DFT results

## HgCdTe2 [P-4m2]
LDA results
formation energy: -0.25 eV per atom

## indium gallium aluminum sulfide (In₂GaAlS₆) [P6̄m2]
PW91 results
electron effective mass: 0.10 electron masses

## AsInSTe₂, sheet
revPBE results
remark: doubtful: the gap is so narrow that the bands may be crossed or inverted
calculated smallest direct gap: 0.463 eV

## pyrochlore Ca₂O₇Ta₂
GGA-PBE results
lattice constant a: 10.53 Å
density: 6.301 g/cm³
mean distance to the nearest neighbour: 2.069 Å
experimental value: a = 10.42 Å (pyrochlore)

## calcium strontium zirconium oxide (CaSrZr₂O₆) [P4/mmm]
revTPSS results
electron effective mass: 0.50 electron masses

## Zn2SeTe [P3m1], +1.5% biaxial strain in the (11-20) plane
LDA results
remark: without LO-TO splitting
highest zone-center phonon: 213 cm⁻¹

## ordered Ta₀.₅Nb₀.₅C [P6̄], -1.2% isotropic strain within the (0001) plane
GGA-PBEsol results
lattice constant a: 5.183 Å
lattice constant c: 6.062 Å
density: 10.52 g/cm³
mean distance to the nearest neighbour: 2.152 Å
shortest distance from C to its first shell of neighbours: 2.139 Å
longest distance from C to its first shell of neighbours: 2.188 Å

## lead hafnium niobium oxide (Pb₃HfNb₂O₉) [Cmmm], +2% strain applied along the [010] axis
GGA-PBE results
longest distance from Nb to its first shell of neighbours: 2.065 Å
mean transverse strain: -0.704 %

## O₄SiTi [Cmmm], -2% isotropic strain within the (001) plane
MACE-MPA-0+D3(BJ) (machine-learned potential) results
energy relative to the unstrained cell: 10.74 meV/atom
mean in-plane stress, positive in tension: -9.757 GPa

## lanthanum cobalt nickel boride (LaCo₆Ni₆B₆) [R3̄m]
GGA-PBE results
formation energy: -0.38 eV per atom

## Sb₂Se₂Te [R3̄m]
LDA results
volume: 27.3 Å³ per atom
experimental value: Sb2Se2Te (R3m): volume 28.79 Å³/atom (diffraction)

## MnP-type PW [Pnma], +0.75% isotropic strain within the (001) plane
GGA-PBE results
density of states within about 0.2 eV of the Fermi level: 0.422 states/eV per atom
energy relative to the unstrained cell: 1.437 meV/atom
mean in-plane stress, positive in tension: 2.178 GPa